DFT results

PBE+D3 run on CoNb2O6 (space group Pbcn) (remark: D3 may have made this false) finished: calculated band gap = 0.3 eV
HSE06 hybrid DFT run on InKO6Te2 (space group Pnma) finished: calculated band gap = 4.3 eV
r2SCAN0 run on CaO6V2 (space group C2/m) finished: calculated band gap = 5.7 eV
AM05 run on AuSe (space group C2/m) finished: calculated band gap = 0.0 eV; vs expt.: band gap 0.7 eV (β, bulk)
DD-r2SCANH with spin-orbit coupling run on BeTe (space group F-43m), structure from r2SCAN relaxation finished: calculated band gap = 2.8 eV; vs expt.: band gap 2.7 eV (zincblende)
r2SCAN0 run on MgSe4SnSr (space group Fdd2), geometry optimized at the r²SCAN+rVV10 level finished: calculated band gap = 3.8 eV; vs expt.: MgSe4SnSr (orthorhombic): band gap 1.8 eV
G0W0@PBE run on CsCl-type CsI, geometry optimized at the r²SCAN+rVV10 level finished: calculated band gap = 6.0 eV; vs expt.: band gap 6.2 eV
PBEsol with ACBN0's U's run on KSbSe2 (space group P-1), geometry optimized at the r²SCAN+rVV10 level finished: calculated band gap = 1.8 eV
r2SCAN0 run on AlSb, geometry optimized at the r²SCAN+rVV10 level finished: calculated band gap = 2.5 eV; vs expt.: band gap 1.6 eV (300 K)
HSE06 hybrid DFT run on AgTe2Tl (space group I-4m2), geometry optimized at the r²SCAN+rVV10 level finished: calculated band gap = 0.0 eV; vs expt.: AgTe2Tl (phase not stated): band gap 0.6 eV
PBEsol with its own U and V run on ZrSe3 (space group P21/m), on the r2SCAN+rVV10 structure finished: calculated band gap = 0.4 eV; vs expt.: optical gap 1.25 eV (ZrSe3 type)
PBE+D3 run on AuCl4Rb (space group C2/c) finished: calculated band gap = 1.9 eV; vs expt.: optical gap 2.37 eV (layered ABX4 type, monoclinic, powder absorption spectroscopy)
HSE06 hybrid DFT run on columbite-type Nb2NiO6 finished: calculated band gap = 4.3 eV; vs expt.: band gap 2.2 eV (columbite-type orthorhombic)
rev-vdW-DF2 run on spinel CdCr2Se4 finished: calculated band gap = 0.3 eV; vs expt.: band gap 1.3 eV (spinel, 298 K, approximate)
BLYP run on S3TaTl (space group Pnma) finished: calculated band gap = 0.9 eV; vs expt.: band gap 0.78 eV (chain structure of edge-sharing double octahedra, powder, optical measurement)
G0W0@r2SCAN run on AsGa, structure from r2SCAN relaxation finished: calculated band gap = 1.5 eV; vs expt.: band gap 1.42 eV (zincblende, 300 K, spectroscopic ellipsometry)
DD-RSH-CAM run on BiCuOSe (space group P4/nmm), structure from r2SCAN relaxation (remark: without spin–orbit coupling, which may invert its bands) finished: calculated band gap = 1.3 eV; vs expt.: band gap 0.82 eV (powder, infrared diffuse reflectance)
r2SCAN0 run on wurtzite MgTe (space group P63mc) finished: calculated band gap = 4.4 eV; vs expt.: band gap 3.49 eV (β, wurtzite, direct)
LAK run on CaOSZn (space group P63mc) finished: calculated band gap = 3.6 eV; vs expt.: band gap 3.7 eV (experimental value quoted from Sambrook et al. 2007)
RPBE run on monoclinic CuF2 finished: calculated band gap = 1.0 eV
PBE0 run on Cs2HgS8Sn3 (space group P212121), geometry optimized at the r²SCAN+rVV10 level finished: calculated band gap = 3.3 eV; vs expt.: band gap 2.72 eV (orthorhombic)
CAM-B3LYP run on Na2MnGe2Se6 (space group I4/mcm), on the r2SCAN+rVV10 structure finished: calculated band gap = 5.0 eV; vs expt.: optical gap 1.93 eV (an indirect gap, at an unstated temperature, by UV-vis-NIR spectroscopy)
TASK run on ThOTe (space group P4/nmm), on the r2SCAN structure (remark: it relaxed far from the starting structure) finished: calculated band gap = 1.6 eV; vs expt.: optical gap 1.45 eV (at an unstated temperature, by optical absorption, on a single crystal)
r2SCANh run on bertrandite (Be4H2O9Si2) finished: calculated band gap = 7.6 eV
HSE06 hybrid DFT run on rock-salt SrO (space group Fm-3m) finished: calculated band gap = 4.8 eV; vs expt.: band gap 5.8 eV
rev-vdW-DF2 run on zircon ErO4V (remark: 4f levels left out) finished: calculated band gap = 2.9 eV
CAM-B3LYP run on Ba2InSbSe5 (space group Cmc21), on the r2SCAN+rVV10 structure finished: calculated band gap = 3.8 eV; vs expt.: band gap 1.92 eV (powder)
G0W0@HSE06 run on Ag2Cs2S4Ti (space group P42/mcm), geometry optimized at the r²SCAN+rVV10 level finished: calculated band gap = 3.0 eV; vs expt.: band gap 2.44 eV (optical absorption)
HSE06 hybrid DFT run on Bi6Cu3IS10 (space group Pnma), structure from r2SCAN relaxation finished: calculated band gap = 1.4 eV
r2SCAN0 run on Pb3O4 (space group P42/mbc) finished: calculated band gap = 3.2 eV; vs expt.: band gap 2.14 eV (red lead)
r2SCAN with spin-orbit coupling run on Bi4Pb7Se13 (space group C2/m), geometry optimized at the r²SCAN+rVV10 level finished: calculated band gap = 0.2 eV; vs expt.: band gap 0.23 eV (diffuse reflectance)
r2SCAN0 run on calcite-type BGaO3 (space group R-3c), structure from r2SCAN relaxation finished: calculated band gap = 7.5 eV